Simulation summary

Q: What does PET-OMat-S (machine-learned potential) give for tetragonal FePt2Ni (P4/mmm) (biaxial ε_∥ = -0.75%, (001) plane)?
A: The volume per atom is 14 Å³/atom.

Task: estimate the r²SCAN+D3(BJ) result for triclinic C12H4F4Cl2Se2 (P-1).
Answer: volume per atom 13 Å³/atom

Q: What does HSE06 give for tetragonal ZrVCu2Sn4 (P4mm)?
A: The volume per atom is 19 Å³/atom.

Task: estimate the GFN1-xTB (tight binding) result for orthorhombic Si3GeC4 (Amm2) (at 3 GPa).
Answer: volume per atom 12 Å³/atom

Q: What does BEEF-vdW give for In6N5As (P31m)?
A: The volume per atom is 18 Å³/atom.

Q: What does PBEsol give for chalcopyrite AgAlS2 (I-42d) (biaxial ε_∥ = +1%, (100) plane)?
A: The volume per atom is 21 Å³/atom.
Experimentally, unstrained AgAlS2 (I-42d) has a volume of 20.80 Å³/atom (diffraction).

Q: What does HSE06 give for tetragonal TaAg6Sb (P4/mmm) (remark: doubtful: it relaxed to a cell whose proportions differ from the given one's by over 8%)?
A: The volume per atom is 18 Å³/atom.

Q: What does SevenNet-0+D3(BJ) (machine-learned potential) give for orthorhombic F (Cmce) (at 8 GPa) (remark: doubtful: it relaxed to a cell whose proportions differ from the given one's by over 8%)?
A: The volume per atom is 11 Å³/atom.

Q: What does HISS+SOC give for hexagonal NbRu3 (P63/mmc)?
A: The volume per atom is 14 Å³/atom.

Q: What does LDA give for triclinic C32H34N2O2S2 (P-1) (at 1.5 GPa)?
A: The volume per atom is 8 Å³/atom.
Experiment gives C32H34N2O2S2 (P-1) at ambient pressure a volume of 9.44 Å³/atom (173 K, diffraction).

Q: What does PET-MAD-S 1.6 (machine-learned potential) give for tetragonal WAl4 (I4/m)?
A: The volume per atom is 15 Å³/atom.

Task: estimate the r2SCAN result for tetragonal CsLaSi2O6 (P4/mmm).
Answer: volume per atom 11 Å³/atom